Calculated properties

Q: What does PET-OMAD-S (machine-learned potential) give for monoclinic IrPt4Al7 (P2/m) (4 GPa)?
A: The V/N is 16.5 Å³ per atom.

Task: estimate the GGA-PBE result for orthorhombic Pb2TeS (Imma).
Answer: V/N 31.5 Å³ per atom

Task: estimate the rigid-ion Morse (force field) result for tetragonal Ca2ZrSnO6 (P4/mmm).
Answer: V/N 13.5 Å³ per atom

Q: What does PBE+D3(BJ) give for AlB3N4 (Imm2)?
A: The V/N is 10.3 Å³ per atom.

Task: estimate the PBE+D3(BJ) result for rhombohedral PbHgS2 (R3m) (4.5 GPa).
Answer: V/N 21.9 Å³ per atom

Task: estimate the GGA-PBEsol result for orthorhombic WTiSi2 (Pmm2) (biaxial ε∥ = +2%, (001) plane).
Answer: V/N 14.7 Å³ per atom

Task: estimate the GFN1-xTB (tight binding) result for monoclinic RuCo3Si8 (C2/m) (6 GPa).
Answer: V/N 13.9 Å³ per atom

Task: estimate the PET-OMAD-S (machine-learned potential) result for monoclinic Ti4Si3Ge (P2/m) (biaxial ε∥ = +2%, (100) plane).
Answer: V/N 14.5 Å³ per atom

Task: estimate the PET-OMat-S (machine-learned potential) result for tetragonal MnFeNi6 (P4/mmm).
Answer: V/N 11.2 Å³ per atom

Q: What does GGA-PBEsol give for monoclinic CaCoSi2O6 (C2/c) (uniaxially strained by +2% along [010])?
A: The V/N is 11.0 Å³ per atom.
As measured, unstrained CaCoSi2O6 (C2/c) has a volume of 11.09 Å³/atom (diffraction).

Task: estimate the PBE+D3(BJ) result for hexagonal ZrWS4 (P-6m2) (biaxial ε∥ = -2%, (0001) plane).
Answer: V/N 18.6 Å³ per atom

Q: What does GGA-PBEsol give for orthorhombic FeAsI (Pmn21)?
A: The V/N is 18.7 Å³ per atom.

Q: What does GGA-PBEsol give for GeVCSn (P3m1)?
A: The V/N is 17.7 Å³ per atom.

Q: What does PET-MAD-S 1.6 (machine-learned potential) give for rhombohedral InAlO3 (R32) (biaxial ε∥ = -2%, (10-10) plane)?
A: The V/N is 10.3 Å³ per atom.

Task: estimate the GGA-PBE result for β-pearl ash (uniaxially strained by +1% along [010]).
Answer: V/N 16.6 Å³ per atom
Experimentally, unstrained K2CO3 (P21/c) has a volume of 15.71 Å³/atom (diffraction).

Q: What does PET-MAD-S 1.6+D3(BJ) (machine-learned potential) give for monoclinic Bi2Sb2Se3Te3 (Cm)?
A: The V/N is 30.9 Å³ per atom.

Task: estimate the GGA-PBE result for rhombohedral LiYTe2 (R3m).
Answer: V/N 37.5 Å³ per atom

Task: estimate the MACE-MPA-0 (machine-learned potential) result for monoclinic Ni2GeSi (P21/m).
Answer: V/N 12.9 Å³ per atom

Task: estimate the GFN1-xTB (tight binding) result for Ga2InAlAs4 (P3m1).
Answer: V/N 23.8 Å³ per atom

Task: estimate the GGA-PBE result for tetragonal HoCoCd2Ga3 (P-4m2) (biaxial ε∥ = -3%, (001) plane).
Answer: V/N 18.9 Å³ per atom

Task: estimate the GGA-PBEsol result for CdZn4S3Se2 (R3m).
Answer: V/N 21.5 Å³ per atom

Task: estimate the CHGNet 0.3.0+D3(BJ) (machine-learned potential) result for monoclinic Ge3TiO8 (P2/m).
Answer: V/N 9.8 Å³ per atom

Q: What does PET-OMat-S (machine-learned potential) give for monoclinic VSi5C5Sn (Cm)?
A: The V/N is 12.1 Å³ per atom.

Task: estimate the SevenNet-l3i5 (machine-learned potential) result for hexagonal LaAgO2 (P63/mmc).
Answer: V/N 19.8 Å³ per atom

Task: estimate the GGA-PBEsol result for monoclinic CoNi3Ge2Si2 (Pm).
Answer: V/N 12.4 Å³ per atom

Q: What does PET-OMAD-S (machine-learned potential) give for tetragonal InGe (I-4m2)?
A: The V/N is 22.1 Å³ per atom.

Q: What does GGA-PBEsol give for orthorhombic GeSi5 (Pmma) (uniaxially strained by -2.4% along [010])?
A: The V/N is 20.3 Å³ per atom.

Task: estimate the GGA-PBEsol result for cubic SnSi3C4 (P-43m) (uniaxially strained by -2.4% along [111]).
Answer: V/N 11.4 Å³ per atom

Q: What does SevenNet-l3i5 (machine-learned potential) give for FePb2TaO6 (Fm-3m) (remark: not the ground state)?
A: The V/N is 13.2 Å³ per atom.

Q: What does GGA-PBE give for orthorhombic PdAuCu2Sn2 (Cmmm)?
A: The V/N is 17.9 Å³ per atom.

Q: What does rigid-ion Morse (force field) give for trigonal Mg3Zn5O8 (P3m1)?
A: The V/N is 11.8 Å³ per atom.

Task: estimate the vdW-DF-cx result for orthorhombic Ta2MoSe8 (Cmmm).
Answer: V/N 29.4 Å³ per atom